AM05 gives NiPdGe$_2$ (Pmn2$_1$) (remark: doubtful: it includes the strain energy of another functional's geometry) an E$_{form}$ of -0.40 eV per atom.
r2SCAN meta-GGA gives SnGeSb$_4$Te$_8$ (P2/m) a calculated minimum direct band gap of 0.292 eV.
r2SCAN+SOC gives Ta$_{\mathrm{V}}$ in D022 vanadium trialuminide (doped with 11.1% tantalum) a density of states N(E) averaged over approximately E$_F$ ± 0.4 eV of 0.197 states/eV per atom.
Experiment gives SrTiO3 (cubic perovskite, Pm-3m) an ionisation energy of 7.5 eV ((001) face, photoelectron spectroscopy). r2SCAN+D3(BJ)-ATM gives the (100) surface plane of tetragonal strontium titanate (I4/mcm) (film thickness 8.3 Å) an IP of 6.43 eV.
DFT-LDA gives GeSb$_2$STe$_3$ (R3m) (remark: doubtful: the gap is so narrow that the bands may be inverted) an average electron effective mass of 0.14 m₀.
PW91 predicts that the (001) surface plane of TaW$_2$ (Fmmm) (film thickness 13.6 Å) (remark: doubtful: it includes the strain energy of another functional's geometry) has a surface energy per unit area of 3.29 J/m².
In the lab, HfTiO4 (orthorhombic, Pbcn) shows a refractive index of 2.2 (film, at 550 nm, annealed, XPS Hf:Ti 0.38:0.62). DFT (PBEsol) gives HfTiO4 (P2/c) a ⟨ε$_∞$⟩ of 5.257 and a long-wavelength index of refraction (isotropic average) of 2.293.
revPBE predicts that the (010) surface plane of WMoGe$_2$Si$_2$ (Amm2) (film thickness 7.0 Å) has a work function φ of 4.21 eV.
DFT (PBEsol) predicts that the (11-20) surface plane of RbYS$_2$ (R-3m) (film thickness 6.1 Å) has an IP of 4.01 eV.
MS2 gives K$_2$AgNbS$_4$ (Fddd) (remark: doubtful) an average electron effective mass of 1.67 m₀.
r2SCAN meta-GGA gives Sb$_{\mathrm{Sn}}$ (next to 4 Ge) in Sn$_3$CGe$_2$ (P3m1) (site fraction 1/12) a density of states N(E) averaged over approximately E$_F$ ± 0.4 eV of 0.171 states/eV per atom.
BLYP gives V$_4$Co$_2$Ni$_2$Si$_3$Ge (Fmm2) a total magnetic moment per atom of 0.15 Bohr magnetons per atom.
DFT (PBE) predicts that the (001) surface plane of PdNiGe (P4/nmm) (film thickness 6.2 Å) (remark: doubtful: it includes the strain energy of another functional's geometry) has a surface energy per unit area of 0.99 J/m².
EAM (force field) gives the (11-20) surface plane of NiAl$_6$ (R-3m) (film thickness 4.2 Å) a surface energy per unit area of 1.20 J/m².
SevenNet-0 (machine-learned potential) gives NaYSe$_2$ (R-3m) an atomic volume of 26.1 Å³ per atom.
PBEsol+D3(BJ) predicts that a 2D slab of In$_2$Ga$_2$Se$_3$Te (Pm) (1-layer) (remark: doubtful) has an IP of 5.23 eV.
WC gives the (010) surface of SrCaNi4As4 (C2/m) (4.1 Å film) a calculated E$_{gap}$ of 0.00 eV.
r2SCAN meta-GGA predicts that Co$_{\mathrm{Ni}}$ in ThNi$_2$B$_2$C (I4/mmm) (site fraction 1/10) has a ΔE$_{sub}$ of 0.27 eV.
PET-OMat-S (machine-learned potential) predicts that CoIrPt4Ni2Si8 (Cm) has an E$_{form}$ of -0.61 eV per atom.
HSE06@PBE predicts that the (001) surface plane of tetragonal germanium dioxide (film thickness 7.2 Å) has an E$_{vac}$ − E$_{CBM}$ of 6.13 eV.
r2SCAN meta-GGA gives the (11-20) surface plane of wurtzite boron phosphide (film thickness 7.9 Å) a surface energy per unit area of 1.75 J/m².
When Yb (Fm-3m) is measured, the work function is 2.6 eV (approximate value). r2SCAN meta-GGA gives the (001) surface plane of fcc ytterbium (film thickness 21.5 Å) a work function φ of 2.60 eV.
AM05 predicts that Sn substituting for Sb (3-fold site) in a sheet of Sb2S3 (1 in 12) (remark: doubtful) has a M$_{tot}$ per cell of 0.500 μ_B and a maximum spin magnetic moment on a single atom of 0.130 μ_B.
LAK gives VNbO$_4$ (I4$_1$md) a total magnetic moment per atom of 0.33 Bohr magnetons per atom.